At the DFT (LDA) level, gallium antimonide (space group #186) (on the lattice of InSb) shows an elastic constant C44 of 21.33 GPa, a Poisson's ratio (Hill average) of 0.046, a longitudinal speed of sound in a polycrystal of 3.268 km/s, a transverse speed of sound in a polycrystal of 2.255 km/s and an elastic Debye temperature of 226.1 K. In the lab, unstrained GaSb (F-43m) shows a Poisson's ratio of 0.248 (isotropic average of measured elastic constants), a longitudinal speed of sound of 4.3 km/s and a transverse speed of sound of 2.52 km/s. In the lab, unstrained GaSb (zincblende, F-43m) shows a Debye temperature of 270 K (80 K, calorimetric, specific heat). At the DFT-PBE level, rutile SnO2 (space group P42/mnm) (+2% biaxial strain in the (001) plane) shows a strain normal to the (001) plane of -1.244 %. According to DFT-PBE, S2 Sc1 Tl1 (space group #194) (+2.4% biaxial strain in the (10-10) plane, other dimensions held) has a hole mass (harmonic mean over directions) of 0.373 m_e, an energy relative to the unstrained cell of 9.350 meV/atom and a mean in-plane stress, positive in tension of 2.607 GPa. At the EAM (force field) level, Ni3Fe (space group C2/m) (+1% biaxial strain in the (001) plane) shows an energy relative to the unstrained cell of 1.410 meV/atom and a mean in-plane stress, positive in tension of 1.996 GPa.